Simulation summary

When the hafnium molybdenum oxide HfMoO5 (#6) (-3% biaxial strain in the (001) plane) is calculated with PET-OMat-S+D3(BJ) (machine-learned potential), the V/N is 13.0 A^3/atom.
When TaSi7C8 (R3m) (+1.6% uniaxial strain along [0001]) is calculated with PET-MAD-S 1.6 (machine-learned potential), the V/N is 10.9 A^3/atom.
Experimentally, AlAs (F-43m) has a volume of 22.67 Å³/atom (diffraction). When wurtzite AlAs is calculated with PBE+D2, the V/N is 22.5 A^3/atom.
When the palladium nickel germanide Pd5NiGe3 (#38) (-0.8% biaxial strain in the (001) plane) is calculated with TPSS, the V/N is 14.4 A^3/atom.
We ran GGA-PBE on ZrMoN2 (P-3m1) and found that its V/N is 11.2 A^3/atom.
We ran GGA-PBEsol on the lanthanum yttrium oxide LaY3O6 (#155) (R3 order with 38% unlike pairs) and found that its V/N is 14.9 A^3/atom.
We ran DFT-LDA on intermetallic Hf5Nb3 (#6) (at 15 GPa) and found that its V/N is 17.7 A^3/atom.
When WGe2SiO8 (#143) is calculated with SevenNet-0 (machine-learned potential), the V/N is 20.9 A^3/atom.
We ran GGA-PBEsol on intermetallic FePdAgIn (#216) (at 8 GPa) and found that its V/N is 15.1 A^3/atom.
We ran DFT-LDA on the lanthanum bismuth oxide LaBiO3 (#161) and found that its V/N is 16.4 A^3/atom.
We ran r2SCAN+rVV10 on the zirconium tungsten vanadium oxide Zr2WVO8 (#65) and found that its V/N is 12.0 A^3/atom.
We ran GGA-PBE on Cs6OBr4 (R-3c) (-1.6% biaxial strain in the (0001) plane) and found that its V/N is 44.3 A^3/atom.
When ordered Ga0.6Al0.4As0.8Sb0.2 (#160) (+2.4% biaxial strain in the (0001) plane) is calculated with GGA-PBEsol, the V/N is 24.8 A^3/atom.
When InGa2AlSb4 (Cm) (at 3 GPa) is calculated with GGA-PBEsol, the V/N is 28.5 A^3/atom.
When B3 AlP (-2.4% biaxial strain in the (110) plane) is calculated with PBE+D3(BJ), the V/N is 19.6 A^3/atom.
When BiCuSbCl (#156) is calculated with PBE+D3(BJ), the V/N is 29.4 A^3/atom.